DFT results

| Crystal | Symmetry | Case | Functional | Remark | Result | experimental value |
|---|---|---|---|---|---|---|
| orthorhombic S4Se3TeZn8 | Pmm2 | neutral point defect S_Se (site 2 of 2), 32-atom cell | MS-B86bl | - | calculated width of the largest electronic gap close to EF 1.212 eV; calculated ε(lowest unoccupied) − ε(highest occupied) 1.212 eV | - |
| tetragonal AgCuHgS4Sn | I-4 | - | HSE06+SOC | - | calculated width of the largest electronic gap close to EF 0.797 eV; calculated ε(lowest unoccupied) − ε(highest occupied) 0.797 eV | - |
| trigonal BaMnZnF6 (barium manganese zinc fluoride) | P312 | - | SCAN | - | calculated width of the largest electronic gap close to EF 2.793 eV; calculated ε(lowest unoccupied) − ε(highest occupied) 2.793 eV | - |
| cubic GaP | - | - | HSE | - | calculated width of the largest electronic gap close to EF 2.380 eV; calculated ε(lowest unoccupied) − ε(highest occupied) 2.380 eV | band gap = 2.26 eV (approximate) |
| triclinic H3LiO6Se2 | P1 | - | GW (G₀W₀@r2SCAN) | - | calculated width of the largest electronic gap close to EF 7.102 eV; calculated ε(lowest unoccupied) − ε(highest occupied) 7.102 eV | H3LiO6Se2 (Pc): optical gap = 4.9 eV (single crystal, 298 K, approximate value, optical absorption edge) |
| orthorhombic AgFeF4 (silver iron fluoride) | Cmcm | point defect Sn_Fe, 1 in 6 | DFT-LDA | not the ground state | calculated width of the largest electronic gap close to EF 0.454 eV; calculated ε(lowest unoccupied) − ε(highest occupied) 0.000 eV | - |
| rhombohedral Ga2O3 (gallium oxide) | R3m | - | TASK | - | calculated width of the largest electronic gap close to EF 3.656 eV; calculated ε(lowest unoccupied) − ε(highest occupied) 3.656 eV | Ga2O3 (C2/m): band gap = 4.9 eV (bulk) |
| cubic SZn | - | - | PBE0 | - | calculated width of the largest electronic gap close to EF 4.037 eV; calculated ε(lowest unoccupied) − ε(highest occupied) 4.037 eV | band gap = 3.6 eV (β, 0 K) |
| TlPS3 | Immm | neutral S vacancy (2-fold site), 40-atom cell | GW (G₀W₀@r2SCAN) | - | calculated width of the largest electronic gap close to EF 3.346 eV; calculated ε(lowest unoccupied) − ε(highest occupied) 3.346 eV | - |
| Al2B4N5As | R3 | Ge substituting for Al (site 2 of 2), 1 in 8 | GGA-PBEsol | doubtful: the moment doesn't fit the electron count, so bands are partly filled on this k-mesh | calculated width of the largest electronic gap close to EF 2.882 eV; calculated ε(lowest unoccupied) − ε(highest occupied) 0.000 eV | - |
| monoclinic Ba2F4O3W | Cc | - | MS-PBEl | - | calculated width of the largest electronic gap close to EF 4.108 eV; calculated ε(lowest unoccupied) − ε(highest occupied) 4.108 eV | - |
| monoclinic Sc2GaAlN4 (scandium gallium aluminum nitride) | C2/m | neutral point defect V_N (next to 2 Al, 1 Ga and 3 Sc), 32-atom cell | GGA-PBEsol | - | calculated width of the largest electronic gap close to EF 0.601 eV; calculated ε(lowest unoccupied) − ε(highest occupied) 0.000 eV | - |
| orthorhombic Ag2ZnI4 (silver zinc iodide) | Pmn21 | - | HSE | - | calculated width of the largest electronic gap close to EF 3.236 eV; calculated ε(lowest unoccupied) − ε(highest occupied) 3.236 eV | - |
| Hf2S5SeTi | - | nanosheet | HSE | - | calculated width of the largest electronic gap close to EF 1.365 eV; calculated ε(lowest unoccupied) − ε(highest occupied) 1.365 eV | - |
| γ-O7Si2Y2 | - | point defect Ti_Y, 1 in 8 | GGA-PBEsol | doubtful: the cell isn't fully relaxed | calculated width of the largest electronic gap close to EF 3.729 eV; calculated ε(lowest unoccupied) − ε(highest occupied) 0.294 eV | - |
| enargite AsCu3S4 | - | point defect W_As, 1 in 4 | HSE | - | calculated width of the largest electronic gap close to EF 0.947 eV | undoped AsCu3S4 (Pmn21): band gap = 1.24 eV |
| rhombohedral ScAlN2 (scandium aluminum nitride) | R3m | - | HSE | - | calculated width of the largest electronic gap close to EF 3.928 eV; calculated ε(lowest unoccupied) − ε(highest occupied) 3.928 eV | - |
| orthorhombic perovskite CdO3Sn | - | - | WC | - | calculated width of the largest electronic gap close to EF 0.818 eV; calculated ε(lowest unoccupied) − ε(highest occupied) 0.818 eV | band gap = 3.0 eV (powder) |
| tetragonal MgCdSe2 (magnesium cadmium selenide) | P-4m2 | point defect P_Se, 1 in 16 | HSE | - | calculated width of the largest electronic gap close to EF 1.211 eV; cell spin magnetic moment 1 Bohr magnetons; maximum site-projected spin moment 0.415 Bohr magnetons | - |
| monoclinic Hf2S5Se3Sn2 | Pm | - | HSE06+D3(BJ) | - | calculated width of the largest electronic gap close to EF 1.306 eV; calculated ε(lowest unoccupied) − ε(highest occupied) 1.306 eV | - |
| trigonal CaMgO8S2 | P-3m1 | - | GGA-PBEsol | - | calculated width of the largest electronic gap close to EF 5.765 eV; calculated ε(lowest unoccupied) − ε(highest occupied) 5.765 eV | - |
| defect stannite Ga2Se4Zn | I-42m | neutral point defect Ga_i, 35-atom cell | r2SCAN+D3(BJ) | - | calculated width of the largest electronic gap close to EF 0.945 eV; calculated ε(lowest unoccupied) − ε(highest occupied) 0.000 eV | undoped Ga2Se4Zn (defective stannite, I-42m): band gap = 2.32 eV (single crystal, 298 K, optical absorption) |
| 2H-BaNiO3 | P63/mmc | - | HSE | - | calculated width of the largest electronic gap close to EF 3.328 eV; calculated ε(lowest unoccupied) − ε(highest occupied) 3.328 eV | - |
| CaC2-type BaO2 | - | point defect Ti_Ba, 1 in 8 | DSH | - | calculated width of the largest electronic gap close to EF 5.592 eV; calculated ε(lowest unoccupied) − ε(highest occupied) 5.592 eV | - |
| rhombohedral RbK4CuSb2 (rubidium potassium copper antimonide) | R-3m | neutral point defect V_Rb, 32-atom cell | GGA-PBEsol | - | calculated width of the largest electronic gap close to EF 0.852 eV; calculated ε(lowest unoccupied) − ε(highest occupied) 0.000 eV | - |
| trigonal Bi2GeSb2Te7 | P-3m1 | point defect Br_Te (next to 3 Sb), 1 in 21 | GGA-PBEsol | - | calculated width of the largest electronic gap close to EF 0.242 eV; calculated ε(lowest unoccupied) − ε(highest occupied) 0.000 eV | - |
| monoclinic BF5Ni | C2/c | - | r²SCAN | not the ground state | calculated width of the largest electronic gap close to EF 2.497 eV; calculated ε(lowest unoccupied) − ε(highest occupied) 2.497 eV | - |
| ullmannite-type BiIrTe | - | - | r2SCANh | doubtful: the k-points may have missed a band edge, or a crossing of bands | calculated width of the largest electronic gap close to EF 1.247 eV; calculated ε(lowest unoccupied) − ε(highest occupied) 1.247 eV | - |
| monoclinic YScInN3 (yttrium scandium indium nitride) | C2 | - | HSE | - | calculated width of the largest electronic gap close to EF 2.616 eV; calculated ε(lowest unoccupied) − ε(highest occupied) 2.616 eV | - |
| trigonal HfZr2SnSe8 (hafnium zirconium tin selenide) | P-3m1 | - | rVV10 | - | calculated width of the largest electronic gap close to EF 0.224 eV; calculated ε(lowest unoccupied) − ε(highest occupied) 0.224 eV | - |
| triclinic Li6Nb2O7 (lithium niobium oxide) | P-1 | point defect P_O (site 3 of 4), 14.3% P | r²SCAN | - | calculated width of the largest electronic gap close to EF 1.238 eV; calculated ε(lowest unoccupied) − ε(highest occupied) 0.000 eV | - |
| monoclinic AlISe | C2/m | point defect Te_I, 1 in 12 | rVV10 | - | calculated width of the largest electronic gap close to EF 0.910 eV; calculated ε(lowest unoccupied) − ε(highest occupied) 0.275 eV | - |